DFT results

titanium vanadium carbide (TiV5C4) [C2/m, monoclinic]; PBEsol; volume per atom: 10 A^3/atom
WBe8Sn3Si4As16 [I-4, tetragonal]; r2SCAN; volume per atom: 20 A^3/atom
Pd5SiSb [P4/mmm]; r2SCAN; volume per atom: 16 A^3/atom
MoBe16Sn7Ge8As32 [P-4]; HSEsol; volume per atom: 20 A^3/atom
PbMgSnO3 [Pnma], no spin; r2SCAN; volume per atom: 18 A^3/atom
Y-Pa-Rh compound YPaRh2 [Fm-3m, cubic]; r2SCAN; volume per atom: 20 A^3/atom
sodium zinc selenide (Na2ZnSe2) [Ibam, orthorhombic]; HSE06; volume per atom: 24 A^3/atom
Y-Fe-Al compound Y4Fe3Al16 [Pm, monoclinic]; r2SCAN; volume per atom: 18 A^3/atom
Pd6Pt3Ga [P21/m]; r2SCAN; volume per atom: 15 A^3/atom
LHO pyrochlore; HSE06; volume per atom: 14 A^3/atom
Mn2Al5 [P63/mmc], no spin; r2SCAN; volume per atom: 14 A^3/atom
zinc molybdenum oxide (Zn3Mo2O9) [P21/m, monoclinic]; PBEsol; volume per atom: 15 A^3/atom; vs observed: volume 14.68 Å³/atom (diffraction)